Calculated properties

| Crystal | Space group | System | observed | Method | Remark | Result |
|---|---|---|---|---|---|---|
| NaNbO3 | Amm2 | - | NaNbO3 (Pbcm): band gap 3.78 eV (295 K, spectroscopic ellipsometry) | HSE06 | - | computed VBM–CBM gap 3.39 eV |
| ordered Zr0.5Ti0.5O2 | I-4m2 | +1% biaxial strain in the (001) plane | unstrained Zr0.5Ti0.5O2 (zirconium titanate, Zr/Ti disordered, Pbcn): highest zone-centre phonon 790 cm⁻¹ (powder, Raman spectroscopy) | PBEsol | without LO-TO splitting | highest phonon wavenumber at q = 0 (without LO–TO splitting) 638 1/cm |
| HfNbN2 | P-6m2 | at 15 GPa | - | PET-MAD-S 1.6 (machine-learned potential) | - | V/N 10.5 Å3/atom |
| ordered Cd0.25Mg0.75O | - | freestanding sheet | - | RPBE | - | computed VBM–CBM gap 1.77 eV |
| C3Si2Sn | I-4m2 | -2.4% biaxial strain in the (001) plane | - | LDA | - | V/N 11.3 Å3/atom |
| GeO8Si2Sn | Imm2 | +1% uniaxial strain along [010] | - | PBEsol | - | V/N 9.5 Å3/atom |
| wurtzite aluminum nitride | - | at 10 GPa | AlN (P63mc) at ambient pressure: bulk modulus 211 GPa | PBEsol | - | bulk modulus B0 241 GPa |
| BrFe2P | R-3m | at 9 GPa | - | PET-OMat-S (machine-learned potential) | - | V/N 14.2 Å3/atom |
| La2Ti2O5Se | P4/mmm | - | - | LAK | - | average DOS within approximately ±0.2 eV of the Fermi level 0.368 states/eV per atom |
| AlB3P4 | Amm2 | - | - | rVV10 | - | hole conductivity effective mass (directional harmonic mean) 0.501 mₑ |
| Au5Mn4Ta6 | Pnnm | - | - | PBE | - | a-axis lattice constant 9.806 Å; b 9.836 Å; c lattice constant 5.207 Å |
| hafnium germanate (HfGeO4) | I-4m2 | - | - | rSCAN | - | me* 0.51 mₑ |
| iron monoboride (FeB) | Cmcm | - | a = 2.951, b = 7.564, c = 2.953 Å (powder, X-ray diffraction, on the paper's own axes); FeB (Pnma): density 6.75 g/cm³ | PBE | - | theoretical density 6.901 g/cm³; avg. NN distance rNN 1.971 Å; a-axis lattice constant 2.894 Å; b 7.527 Å; c lattice constant 2.946 Å; minimum Fe–neighbor distance d_min 2.138 Å |
| Al5Mo3Ru3 | Cm | +2.4% biaxial strain in the (001) plane | - | PBEsol | - | average DOS within approximately ±0.4 eV of the Fermi level 0.748 states/eV per atom; energy difference ΔE with respect to the unstrained lattice 9.814 meV atom⁻¹; ⟨σ∥⟩ (tension positive) 4.075 GPa |
| cubic strontium titanate | - | -1.6% biaxial strain in the (001) plane | unstrained SrTiO3 (Pm-3m): band gap 3.2 eV (powder, photoelectrochemical photocurrent spectrum) | GW (G0W0 from PBE) | - | computed VBM–CBM gap 3.39 eV |
| BeCdClN | P3m1 | - | - | PBEsol | doubtful | hole conductivity effective mass (directional harmonic mean) 0.417 mₑ |